DFT results

Q: What does LDA give for ZB GaN containing 6.25% boron (cation basis) (fully relaxed, single Ga45B3N48 SQS) (remark: not checked against measurements)?
A: The a is 4.402 angstrom.

Q: What does HSE06 give for wurtzite ZnO with Mg on 25% of the cation sites (stress-free, one quasi-random Zn36Mg12O48 cell) (remark: not checked against measurements)?
A: The a is 3.253 angstrom and the lattice constant c is 5.193 angstrom.

Q: What does LDA give for ZB AlN containing 12.5% calcium and 12.5% titanium (cation basis) (fully relaxed, single Al36Ca6Ti6N48 SQS) (remark: not checked against measurements)?
A: The a is 4.465 angstrom.

Q: What does r2SCAN give for wz-GaN with a cation-site B concentration of 8.33% ((0001) epitaxial film, +2% biaxial strain, alloy modeled by one Ga44B4N48 SQS) (remark: not checked against measurements)?
A: The a is 3.194 angstrom and the lattice constant c is 5.055 angstrom.

Task: estimate the LDA result for Mg-doped polar orthorhombic HfO2 (Pca2₁) with Mg on 3.12% of cation sites and charge-compensating vacancies on 1.56% of O sites ((001) epitaxial film, -2% biaxial strain, alloy modeled by one Hf31MgO63 SQS) (remark: not checked against measurements).
Answer: a 5.070 angstrom, lattice parameter b 4.876 angstrom and lattice constant c 5.080 angstrom

Q: What does PBEsol give for layered hexagonal GaN doped with 25 cat% Sc, held flat (lattice-matched in plane to wurtzite (0001), biaxially strained by +3%, one SQS supercell (Ga36Sc12N48)) (remark: not checked against measurements)?
A: The a is 3.366 angstrom and the lattice constant c is 4.662 angstrom.

Task: estimate the PBEsol result for perovskite CaTiO3 with 6 Y for Ca and 6 Al for Ti in 8 formula units (one quasi-random cell, stress-free, space group Pm, pseudocubic axes a ≤ b ≤ c) (remark: not checked against measurements).
Answer: lattice constant a 3.711 angstrom, b 3.731 angstrom, lattice parameter c 3.741 angstrom and volume per f.u. 51.77 Å3

Q: What does PBEsol give for wurtzite AlN ((0001) film at -2% biaxial strain) (remark: not checked against measurements)?
A: The a is 3.051 angstrom and the lattice constant c is 5.040 angstrom.

Q: What does PBEsol give for zinc blende Al0.67Sc0.33N with substitutional O on 6.25% of anions, charge-compensated by cation vacancies on 2.08% of the cation sublattice (fully relaxed, single Al31Sc16N45O3 SQS) (remark: not checked against measurements)?
A: The a is 4.531 angstrom.

Task: estimate the PBEsol result for Ru2Al3 (I4/mmm) (isostructural with Os2Al3).
Answer: lattice constant a 3.075 angstrom and lattice parameter c 14.252 angstrom

Q: What does r2SCAN give for zinc blende Zn0.67Mg0.33O with Ti on 2.08% of the cation sites and compensating vacancies on 2.08% of the cation sites (stress-free, one quasi-random Zn30Mg16TiO48 cell) (remark: not checked against measurements)?
A: The a is 4.560 angstrom.

Q: What does r2SCAN give for SrAuIn (Pnma) (axes b < a < c)?
A: The lattice constant a is 7.727 angstrom, the b is 4.806 angstrom and the lattice parameter c is 8.493 angstrom.

Q: What does r2SCAN+rVV10 give for layered hexagonal (held flat) GaN with La on 16.7% of the cation sites (clamped to the wurtzite phase's (0001) plane at +1% biaxial strain, one quasi-random Ga40La8N48 cell) (remark: not checked against measurements)?
A: The a is 3.346 angstrom and the lattice constant c is 5.330 angstrom.

Q: What does PBEsol give for the 8-formula-unit CaTiO3 perovskite supercell with 7 Zr substituted for Ti (stress-free crystal modeled by one SQS with P-1 symmetry, pseudocubic lattice constants a ≤ b ≤ c) (remark: not checked against measurements)?
A: The lattice constant a is 3.964 angstrom, the b is 3.972 angstrom, the lattice parameter c is 3.973 angstrom, the volume per f.u. is 62.51 Å3, the mean interoctahedral B–X–B bond angle is 145.8 degrees and the greatest deviation of any interaxial angle from 90° is 1.9 degrees.

Task: estimate the r2SCAN+rVV10 result for wz-Ga0.75Sc0.25N with a cation-site Lu concentration of 4.17% (fully relaxed, single Ga34Sc12Lu2N48 SQS) (remark: not checked against measurements).
Answer: a 3.291 angstrom and lattice constant c 5.199 angstrom

Q: What does PBEsol give for wz-AlN with a cation-site Sc concentration of 33.3% ((0001) epitaxial film, -1% biaxial strain, alloy modeled by one Al32Sc16N48 SQS) (remark: not checked against measurements)?
A: The a is 3.236 angstrom and the lattice constant c is 5.044 angstrom.

Q: What does PBEsol give for rutile TiO2 with 1 Al for Ti and 1 interstitial Li in 16 formula units (lowest arrangement found, stress-free, space group Cm, the ideal rutile cell's axes a ≤ b) (remark: not checked against measurements; the rutile cell can't hold a distortion that may lower it)?
A: The lattice constant a is 4.584 angstrom, the b is 4.644 angstrom, the lattice parameter c is 2.928 angstrom, the volume per f.u. is 31.17 Å3 and the greatest deviation of any interaxial angle from 90° is 0.4 degrees.

Q: What does PBEsol give for wz-AlN with a cation-site Lu concentration of 8.33% ((0001) epitaxial film, +3% biaxial strain, alloy modeled by one Al44Lu4N48 SQS) (remark: not checked against measurements)?
A: The a is 3.260 angstrom and the lattice constant c is 4.890 angstrom.

Q: What does r2SCAN+rVV10 give for Zr-doped wurtzite AlN with Zr on 6.25% of cation sites and charge-compensating vacancies on 2.08% of cation sites ((0001) epitaxial film, +2% biaxial strain, alloy modeled by one Al44Zr3N48 SQS) (remark: not checked against measurements)?
A: The a is 3.212 angstrom and the lattice constant c is 4.883 angstrom.

Task: estimate the r2SCAN+rVV10 result for polar orthorhombic ZrO2 (space group Pca2_1) with compensating V_O on 3.12% of O sites and La on 12.5% of cation sites, the dopants filling adjacent cation planes normal to the b axis in turn (Zr28La4O62 periodic cell, no epitaxial constraint, relaxed lattice) (remark: not checked against measurements).
Answer: a 5.300 angstrom, lattice parameter b 5.149 angstrom and lattice constant c 5.163 angstrom

Task: estimate the PBEsol result for hcp Mg (P6_3/mmc).
Answer: lattice constant a 3.175 angstrom and lattice parameter c 5.157 angstrom
In experiments on it, a = 3.209, c = 5.211 Å (hcp).

Q: What does r2SCAN+rVV10 give for zirconium-doped zinc blende AlN, 6.25% of cation sites, with vacancy compensation on 2.08% of cation sites (fully relaxed, single Al44Zr3N48 SQS) (remark: not checked against measurements)?
A: The a is 4.406 angstrom.

Q: What does LDA give for zinc-blende Al0.75Sc0.25N doped with 6.25% Mg on the cation sublattice and compensated by 2.08% vacancies on the N sublattice (fully relaxed, single Al33Sc12Mg3N47 SQS) (remark: not checked against measurements)?
A: The a is 4.475 angstrom.

Q: What does LDA give for wz-AlN with a cation-site Sc concentration of 29.2% (fully relaxed, single Al34Sc14N48 SQS)?
A: The a is 3.221 angstrom and the lattice constant c is 4.941 angstrom.

Q: What does r2SCAN give for rock-salt ScSb (Fm-3m) (remark: without dispersion, so weakly bound layers or chains may lie too far apart)?
A: The lattice constant a is 5.882 angstrom.
In the lab, it shows a = 5.834 Å (295 K, powder X-ray diffraction).

Task: estimate the r2SCAN+rVV10 result for rock salt AlN with Yb on 25% of the cation sites (stress-free, one quasi-random Al36Yb12N48 cell) (remark: not checked against measurements).
Answer: a 4.277 angstrom

Task: estimate the LDA result for wurtzite Al0.75Sc0.25N with Zn on 2.08% of the cation sites and Hf on 2.08% of the cation sites (stress-free, one quasi-random Al34Sc12HfZnN48 cell) (remark: not checked against measurements).
Answer: a 3.213 angstrom and lattice constant c 4.957 angstrom

Task: estimate the HSE06 result for wz-AlN with a cation-site In concentration of 16.7% (fully relaxed, single Al40In8N48 SQS) (remark: not checked against measurements).
Answer: a 3.173 angstrom and lattice constant c 5.097 angstrom

Task: estimate the r2SCAN+rVV10 result for rutile TiO2 ((100) film strained 25% of the way to the lattice of RuO2, space group Pnnm, the ideal rutile cell's axes) (remark: not checked against measurements; its symmetry isn't settled).
Answer: lattice constant a 4.570 angstrom, b 4.554 angstrom, lattice parameter c 2.989 angstrom and volume per f.u. 31.11 Å3

Q: What does LDA give for layered hexagonal (held flat) Al0.75Sc0.25N with Zn on 4.17% of the cation sites and O on 4.17% of the anion sites (stress-free, one quasi-random Al34Sc12Zn2N46O2 cell) (remark: not checked against measurements)?
A: The a is 3.377 angstrom and the lattice constant c is 4.218 angstrom.

Q: What does PBEsol give for perovskite BaZrO3 with 2 Ca for Ba in 8 formula units (one quasi-random cell, stress-free, space group Pmm2, pseudocubic axes a ≤ b ≤ c) (remark: not checked against measurements)?
A: The lattice constant a is 4.132 angstrom, the b is 4.139 angstrom, the lattice parameter c is 4.150 angstrom and the volume per f.u. is 70.96 Å3.

Q: What does r2SCAN give for Co (P63/mmc) (under a constant hydrostatic pressure of 8 GPa)?
A: The lattice constant a is 2.444 angstrom and the lattice parameter c is 3.969 angstrom.